DFT results

1. Zn3TeS2 (Cc), (010) surface: r2SCAN+rVV10 semilocal electron affinity 3.73 eV, semilocal ionisation energy 5.80 eV
2. Mg4HfSn4GeF30 (P1): HSE06 theoretical least direct gap 4.77 eV, theoretical band gap with spin-orbit coupling 4.72 eV
3. anti-CdI2-type Ag<sub>2</sub>F: r²SCAN volume 15 Å³/atom; vs expt.: volume = 14.56 Å³/atom (diffraction)
4. Li<sub>6</sub>TlSn<sub>8</sub>Br<sub>24</sub> (C2, monoclinic): HSEsol formation energy -1.0 eV/atom
5. NaSr<sub>4</sub>SiS<sub>4</sub> (Ccce, orthorhombic): HSE06 theoretical band gap 1.5 eV
6. CsAg2I3 (Pnma): r²SCAN shear modulus 5 GPa, Young's modulus 12 GPa
7. MgRhGa<sub>2</sub> (Cmcm, orthorhombic): r²SCAN shear modulus 54 GPa, Young's modulus 137 GPa
8. K<sub>2</sub>CuSc<sub>5</sub>Ta<sub>2</sub>W<sub>6</sub>O<sub>32</sub> (P2, monoclinic): r²SCAN density 6.55 g/cm³, energy above competing phases 24 meV/atom, cohesive energy 6.57 eV/atom
9. CdIn2SiP4 (I-42m), (110) surface: r2SCAN+rVV10 surface energy 0.9 J/m2
10. InAlO<sub>3</sub> (Pnma, orthorhombic): HSE06 theoretical least direct gap 4.40 eV, density 5.32 g/cm³, energy above competing phases 9 meV/atom
11. LiSbSeS (Pnma, orthorhombic): r2SCAN+rVV10 net magnetic moment 0.0 μB/atom
12. Li4CaO (I4/mmm): r²SCAN density 1.25 g/cm³, energy above competing phases 28 meV/atom, cohesive energy 2.92 eV/atom, states at Fermi level 0.33 per eV per atom
13. K<sub>2</sub>Pd<sub>6</sub>Si (Fm-3m, cubic): r²SCAN net magnetic moment 0.0 μB/atom
14. Cs2CaSiO4 (Pca21), (110) surface: r²SCAN surface energy 1.1 J/m2
15. (011)-oriented orthorhombic MnP surface (Pnma, orthorhombic): r²SCAN work function 5.1 eV
16. La<sub>2</sub>RuN<sub>3</sub> (Immm, orthorhombic): r²SCAN largest atomic moment 0.99 μB, magnetisation 0.00 T, size of the spin polarisation at Fermi level 0.00 %, lead of parallel spins over the best other order -85 meV per magnetic atom